DFT results

With PET-OMAD-S+D3(BJ) (machine-learned potential), we obtain for Cd2AsCl (space group P3m1) (-1.2% equibiaxial strain in (0001)) a total energy per atom referenced to zero strain of 2.331 meV per atom and an average in-plane stress (tensile positive) of -1.177 GPa.

With GGA-PBEsol, we obtain for NiCe2Si3 (space group P-6m2) (remark: doubtful) a density of states within about 0.2 eV of the Fermi energy of 1.033 states/eV per atom.

With LDA, we obtain for ordered Sc0.5In0.5N (space group R-3m) a static εr of 41.

Calculations on HfSi3O8 (space group C2) with GGA-PBE yield a formation energy per atom of -2.8 eV per atom.

Calculations on GaInNAs (space group Cm) with GGA-PBEsol yield a calculated Eg of 0.0 eV.

With r²SCAN, we obtain for ZrHfSiGe (space group Pm) a d_min(Zr–first shell) of 2.707 Å and a longest Zr bond length in the first coordination shell of 3.076 Å.

Calculations on BaK3Se2I (space group P4/mmm) (with the lattice vectors of K3BaSe2Br) with GGA-PBEsol yield a ⟨dNN⟩ of 3.230 Å and a mean distance d_avg of the 6 nearest atoms from the I site of 3.249 Å.

With PET-OMAD-S (machine-learned potential), we obtain for WGeSi (space group C2/m) a volume per atom of 14 Å³/atom.

With GGA-PBEsol, we obtain for CdCaAsCl (space group P-6m2) a volume per atom of 28 Å³/atom.

Calculations on RbV2O5 (space group Pmmn) with GGA-PBEsol yield a formation energy per atom of -2.4 eV per atom.

Calculations on ordered CdS0.5Te0.5 (space group Cm) with SevenNet-0 (machine-learned potential) yield a volume per atom of 31 Å³/atom.

With GGA-PBE, we obtain for NaCl-type LaSb (0.5 GPa) a volume per atom of 35 Å³/atom. As measured, LaSb (Fm-3m) at ambient pressure has a volume of 33.93 Å³/atom (diffraction).

Calculations on L12 Co3Ti (space group Pm-3m) with GGA-PBE yield a volume per atom of 12 Å³/atom. When it is measured, the volume is 11.80 Å³/atom (diffraction).

With r²SCAN, we obtain for delta-WN a volume per atom of 10 Å³/atom. As measured, it has a volume of 10.23 Å³/atom (diffraction).

Calculations on Nb2SrLiO6 (space group Cmmm) with LAK yield a density of states within about 0.2 eV of the Fermi energy of 0.188 states/eV per atom.

With GGA-PBEsol, we obtain for MoTiN2O2 (space group C2/m) (+1% equibiaxial strain in (010)) a lattice parameter along the a axis of 12.82 Å, a unit-cell edge length b of 3.699 Å, a c-axis length of 6.659 Å, a density ρ of 4.487 g/cc, a ⟨dNN⟩ of 1.846 Å and a d_min(O–first shell) of 1.811 Å.

Calculations on hexagonal GeSb4Te7 (space group P-3m1) with rev-vdW-DF2 yield a volume per atom of 32 Å³/atom.

With PET-OMat-S (machine-learned potential), we obtain for ordered MnS0.5Se0.5 (space group P3m1) (+0.8% equibiaxial strain in (10-10)) (remark: not the ground state) a volume per atom of 24 Å³/atom.

With r²SCAN, we obtain for Hf3Ti2Zr2Si5 (space group C2) (6 GPa) a volume per atom of 17 Å³/atom.

With r²SCAN, we obtain for InAu2Sb (space group P4/mmm) (remark: doubtful) a density of states within about 0.2 eV of the Fermi energy of 0.361 states/eV per atom.

With LDA, we obtain for InAl2BP4 (space group P3m1) a volume per atom of 19 Å³/atom.

Calculations on Sn2GeSiO8 (space group Pm) with LDA yield a conduction-band effective mass of 0.24 mₑ.

Calculations on Sn2LaKO6 (space group P4/mmm) with SevenNet-l3i5 (machine-learned potential) yield an elastic stiffness coefficient c44 of 71.84 GPa, a polycrystalline Poisson's ratio ν (Hill average) of 0.266, a longitudinal acoustic velocity (polycrystalline average) of 6.447 km/s, a transverse sound velocity vt of the polycrystalline aggregate of 3.641 km/s and a θD^el of 502.2 K.

Calculations on GeTiO3 (space group R-3) with GGA-PBE yield a volume per atom of 16 Å³/atom.